Computed values

LDA predicts that InO6Sr2Ta in #123 has a volume of 13 Å³ per atom. In the lab, InO6Sr2Ta (C2/m) shows a volume of 13.61 Å³/atom (diffraction).

PET-MAD-S 1.6 (machine-learned potential) gives Mg4PbS5 in #139 a shear modulus (Hill average) of 43.67 GPa, a Young's modulus (Hill average) of 109.0 GPa, an elastic constant C11 of 124.9 GPa, an elastic constant C12 of 49.10 GPa, an elastic constant C13 of 39.59 GPa and an elastic constant C33 of 141.5 GPa.

PBE gives O4SiSn in #5 (remark: without LO-TO splitting) a top optical phonon of 1123 cm⁻¹.

WC gives Cd4S2SeTe in #38 (remark: doubtful: it includes the strain energy of another functional's geometry) an energy relative to the Pm order with 46% unlike pairs of 13.78 meV/atom.

SevenNet-l3i5 (machine-learned potential) gives MoN2Ti in #156 (remark: without LO-TO splitting) a top optical phonon of 666 cm⁻¹.

PBEsol gives 6H-carborundum a lattice constant a of 3.079 Å, a lattice constant c of 15.11 Å, a density of 3.221 g/cm³, a mean distance to the nearest neighbour of 1.885 Å, a shortest distance from Si to its first shell of neighbours of 1.884 Å and a longest distance from Si to its first shell of neighbours of 1.894 Å. As measured, it has a = 3.073, c = 15.118 Å (hexagonal) and a density of 3.22 g/cm³ (6H, ceramic, commercial pressure-densified, proprietary additives).

LDA (VWN) predicts that BrCsGeI2 in #47 (+1.6% biaxial strain in the (001) plane) has a theoretical band gap of 1.3 eV.

PBEsol gives rutile germanium(IV) oxide (-1.2% uniaxial strain along [001]) a lowest optical phonon at the zone centre (negative if imaginary) of 146.9 cm⁻¹, a mean electronic relative permittivity of 4.345 and a long-wavelength refractive index (mean over directions) of 2.084. Measurements on unstrained GeO2 (P42/mnm) find an electronic permittivity of 4.4 (along c). Measurements on unstrained GeO2 (tetragonal, rutile, P42/mnm) find a refractive index of 2.05.

PET-MAD-S 1.6 (machine-learned potential) gives orthorhombic barium metatitanate (+2.4% biaxial strain in the (001) plane) a volume of 14 Å³ per atom. Experimentally, unstrained BaTiO3 (Amm2) has a volume of 12.85 Å³/atom (diffraction).

MACE-MPA-0+D3(BJ) (machine-learned potential) gives 3R-moly disulfide (at 0.5 GPa) a lowest optical phonon at the zone centre (negative if imaginary) of 293.1 cm⁻¹.

GW (G0W0 from PBE) gives AlInN2 in #166 a theoretical band gap of 2.9 eV. In the lab, Al0.5In0.5N (alloy, wurtzite, P63mc) shows an optical gap of 2.56 eV (film, sputtered on sapphire, degenerate n-type 10^20-10^21 cm-3, Burstein-Moss shifted).

PBE gives BiGaNi6 in #25 (+3% biaxial strain in the (010) plane) (remark: doubtful) a density of states within about 0.2 eV of the Fermi level of 0.884 states/eV per atom.

PBEsol predicts that wurtzite indium monoarsenide in #186 has a lowest optical phonon at the zone centre (negative if imaginary) of 37.70 cm⁻¹.

SevenNet-l3i5+D3(BJ) (machine-learned potential) predicts that LiNaS6Ta2 in #155 has an energy of formation of -1.0 eV per atom.

r²SCAN+rVV10 predicts that I2PPbY in #187 has a volume of 43 Å³ per atom.

PBE+D3(BJ) predicts that NbSnS4 in C2/m (+1.6% biaxial strain in the (100) plane) has a density of states within about 0.2 eV of the Fermi level of 0.400 states/eV per atom, an energy relative to the unstrained cell of 4.191 meV/atom and a mean in-plane stress, positive in tension of 2.043 GPa.

LDA gives S8Sn3Ti in #6 (remark: doubtful) a density of states within about 0.4 eV of the Fermi level of 0.149 states/eV per atom.

PBEsol predicts that α-GeTe in R3m (-1.2% uniaxial strain along [0001]) has a lowest optical phonon at the zone centre (negative if imaginary) of 68.65 cm⁻¹.

HSE06 gives rhombohedral Al4C3 in R-3m (-1.5% biaxial strain in the (0001) plane) a theoretical band gap of 2.1 eV. In the lab, unstrained Al4C3 (R-3m) shows a band gap of 2.0 eV (approximate value).

r2SCAN predicts that AlP2Sc in #156 (at 4 GPa) has a theoretical band gap of 1.9 eV.

SCAN gives YbMg2SbBi in P3m1 (remark: 4f levels left out) a theoretical band gap of 0.8 eV.

r2SCAN gives AgCrF6K in #74 a net moment of 0.2 μB per atom.

PBE gives AsBrCu2 in #156 (-1.5% uniaxial strain along [11-20]) a volume of 21 Å³ per atom.

PBE0 predicts that CuSbOSe in R3m (at 8 GPa) has a theoretical band gap of 1.6 eV.